DFT results

DFT (PBEsol) predicts that InPd₇ in I4/mmm, No. 139 (uniaxially strained by -3% along [001]) (remark: doubtful) has a strain energy per atom of 3.609 meV per atom.
HSE06 hybrid DFT predicts that Br₂HK in R3̄m, No. 166 has an electron effective mass m* of 0.44 mₑ.
PET-OMat-S (machine-learned potential) gives Cr₄MoTa₅ in P4/mmm, No. 123 (at the lattice parameters of Ta₅W₄Mo) a VRH shear modulus G of 39.87 GPa, a modulus of elasticity (Hill average) of 109.6 GPa, an elastic constant C11 of 234.7 GPa, an elastic constant C12 of 97.88 GPa, an elastic constant C13 of 101.4 GPa and an elastic constant C33 of 243.5 GPa.
DFT (PBEsol) predicts that Hf₃NSb in Pm3̄m, No. 221 has an E_form of -0.79 eV per atom.
r²SCANh gives Ba₂BiH in P4/nmm, No. 129 an atomic volume of 33.2 Å³ per atom.
HLE17 gives Sr2SnF8 in C2/m a median ħω of optical transitions of 14.82 eV.
PET-OMat-S (machine-learned potential) predicts that InRbS₂ in R3̄m, No. 166 has a lowest Γ-point phonon frequency excluding acoustic modes (imaginary reported as negative) of 64.54 cm-1.
HSE06 hybrid DFT gives NaBaLaBr6 in P3 (+1% biaxial strain in the (0001) plane) a calculated lowest direct band-gap energy E_dir of 5.159 eV, a strain energy per atom of 0.675 meV per atom and a mean in-plane stress σ∥ (positive = tensile) of 0.353 GPa.
DFT (PBEsol) gives Cd₂Hg₂S₃Se in Pm, No. 6 (biaxially strained by -2.25% in the (010) plane) a strain energy per atom of 6.869 meV per atom and a mean in-plane stress σ∥ (positive = tensile) of -1.818 GPa.
DFT (PBEsol) predicts that AsP₃Sc₈Se₄ in R3̄m, No. 166 has an E_form of -1.68 eV per atom.
PET-MAD-S 1.6 (machine-learned potential) predicts that AlBIn₅P₇ in R3m, No. 160 has an atomic volume of 22.9 Å³ per atom.
r2SCAN meta-GGA predicts that AgCuHf₂K₂Te₆ in Amm2, No. 38 has a density of 6.310 g/cm^3, a ⟨dNN⟩ of 2.853 Å, a length of lattice vector a of 11.03 Å, a unit-cell edge length b of 4.173 Å, a unit-cell edge length c of 15.69 Å and a mean first-shell distance at the Te site of 2.830 Å.
MEAM (force field) predicts that CoFe₄Mn₂Ni₅ in Pmm2, No. 25 (remark: without LO-TO splitting) has a top zone-centre optical mode of 277 cm-1.
r²SCAN+SOC predicts that In₇Pt₄Rh₂Sn in Pm, No. 6 (uniaxial [100] strain of +1.6%, laterally clamped) has a N(E) within ~0.4 eV of EF of 0.488 states/eV per atom.
revTPSS gives C₃Mo₂V₂ in R3m, No. 160 (remark: doubtful: it includes the strain energy of another functional's geometry) an E_form of -0.36 eV per atom.
r2SCAN meta-GGA predicts that Ge₂SiSn₃ in P3m1, No. 156 has an atomic volume of 28.4 Å³ per atom.
DFT (PBEsol) gives CdCs₂Sb₂Sr in P4̄m2, No. 115 (remark: doubtful) a one-third of the trace of the high-frequency dielectric tensor of 8.631 and a long-wavelength refractive index n∞ averaged over polarisation directions of 2.938.
DFT (PBEsol) gives Sr2Au4AgSn3 in P-4m2 (+2% biaxial strain in the (001) plane) an atomic volume of 24.3 Å³ per atom.
r2SCAN meta-GGA predicts that Co₂NiPd₆ in Fmmm, No. 69 (biaxially strained by +1.5% in the (001) plane) has an atomic volume of 14.0 Å³ per atom.
r²SCAN-L gives TiAu2Al in P4/mmm a magnetization M of 0.26 μ_B/atom.
r2SCAN meta-GGA gives Sc2O3 in Pbca an atomic volume of 11.5 Å³ per atom. As measured, Sc2O3 (Ia-3) has a volume of 11.96 Å³/atom (diffraction).
DFT (PBEsol) predicts that pyrochlore Lu₂O₇V₂ (at a pressure of 2 GPa) has a spin polarization near the Fermi level of 97.70 % and a maximum site-projected spin moment of 0.999 Bohr magnetons. In experiments on Lu2O7V2 (Fd-3m) at ambient pressure, the ordered moment is 0.95 μB (powder, for V, 5 K, SQUID saturation moment per V).
PET-OMAD-S (machine-learned potential) predicts that Cu₂IrSc₄Zn in R3̄m, No. 166 has an elastic constant C44 of 38.75 GPa, an isotropic Poisson ratio (VRH) of 0.306, a polycrystalline longitudinal sound velocity of 4.832 km s⁻¹, a polycrystalline shear wave velocity of 2.556 km s⁻¹ and a ΘD (elastic) of 332.1 K.
r2SCAN meta-GGA gives BiCsNa₂ in Pmmn, No. 59 an atomic volume of 41.0 Å³ per atom.
DFT (PBEsol) gives Mo₈Nb₂Ta in C2/m, No. 12 a compression modulus of 256 GPa.
PET-OMat-S (machine-learned potential) gives beta-tungsten monoboride (uniaxially strained by -0.8% along [010]) an atomic volume of 10.5 Å³ per atom. As measured, unstrained WB (I41/amd) has a volume of 10.27 Å³/atom (diffraction).
PET-OMAD-S+D3(BJ) (machine-learned potential) gives Al₈AsSb₇ in Fmm2, No. 42 a ΘD (elastic) of 284.4 K.
MACE-MPA-0 (machine-learned potential) predicts that Ti4Nb4W4CoCu3 in P-43m has a polycrystalline longitudinal sound velocity of 5.052 km s⁻¹, a polycrystalline shear wave velocity of 2.415 km s⁻¹ and a ΘD (elastic) of 323.8 K.
DFT (PBEsol) gives OPPtY in P4/nmm, No. 129 a N(E) within ~0.2 eV of EF of 0.370 states/eV per atom.
optB88-vdW predicts that Hg₃PbTe₄ in Pm3̄m, No. 221 (remark: doubtful: it includes the strain energy of another functional's geometry) has an E_form of -0.07 eV per atom.
mBEEF predicts that HfNbS₈Zr₂ in I4/mmm, No. 139 has a N(E) within ~0.4 eV of EF of 0.456 states/eV per atom.
HSE12s predicts that K₂Li₂P₂Sr in R3̄m, No. 166 has a calculated electronic band gap of 0.00 eV.